1. monoclinic ordered TiVSi1.5Ge0.5 in #6, +2.4% strain along the [100] axis, no transverse cell relaxation: r2SCAN meta-GGA electronic DOS in a window of about ±0.2 eV centered on the Fermi energy 0.644 states/eV per atom, elastic strain energy 7.528 meV per atom, uniaxial stress (tension positive) 7.021 GPa
2. FeTe, freestanding sheet: DFT (PBE) magnetic moment 0.95 μ_B/atom
3. tetragonal VZr2N3 in #139: WC calculated band gap E_g 0.00 eV
4. orthorhombic PbSiCSn in #25: DFT (PBE) (remark: doubtful) average band velocity magnitude at E_F 7.486 10⁵ m/s
5. trigonal ordered In0.5Ga0.5P0.5Sb0.5 in #156, under biaxial strain of -1.2% in the (0001) plane: DFT (PBE) (remark: doubtful: so small a gap may close between the k-points) calculated band gap E_g 0.02 eV
6. rutile SnO2, under biaxial strain of -1% in the (110) plane: DFT-LDA cell volume per atom 11.5 Å³ per atom [measured: unstrained SnO2 (P42/mnm): volume 11.92 Å³/atom (diffraction)]
7. tetragonal ordered Ba0.5Ca0.5TiO3 in #121: DFT-LDA cell volume per atom 11.6 Å³ per atom
8. cubic Li2CuSb in #216: DFT (PBEsol) cell volume per atom 15.4 Å³ per atom
9. La2PtTiO6 in P4/mmm, at 6 GPa: DFT (PBEsol) lattice parameter along the a axis 4.020 Å, theoretical density 8.372 g/cm3, mean nearest-neighbour distance 2.098 Å, mean distance between the platinum site and the 6 closest atoms 1.988 Å
10. Pt2Ni2SiGe3 in Pm, +3.6% uniaxial strain along [010]: DFT (PBE) cell volume per atom 15.2 Å³ per atom
11. Cs2ZrCl3Br3 in R3m, at 3 GPa: DFT (PBEsol) calculated E_g^dir 2.656 eV
12. tetragonal PbSn4S5 in #139, under biaxial strain of +1.6% in the (001) plane: DFT (PBEsol) elastic strain energy 5.796 meV per atom, mean in-plane stress σ_∥ (positive = tensile) 2.378 GPa
13. hexagonal HfSiC2 in #186: PET-OMAD-S (machine-learned potential) cell volume per atom 13.0 Å³ per atom
14. Mo3S4Se2, freestanding sheet: DFT (PBE) (remark: doubtful) valence band maximum below the vacuum level 5.43 eV
15. willemite-II Si3N4 in #220: r2SCAN+D4 (remark: doubtful: it includes the strain energy of another functional's geometry) formation energy -1.30 eV atom⁻¹ [measured: Si3N4 (phase not stated): formation enthalpy -787.8 kJ/mol, or -1.166 eV/atom (298.15 K)]
16. NaCrO2 in C2/m, -1.5% biaxial strain in the (001) plane: DFT (PBEsol) maximum first-shell bond length around sodium 2.326 Å, strain perpendicular to the (001) plane 0.937 %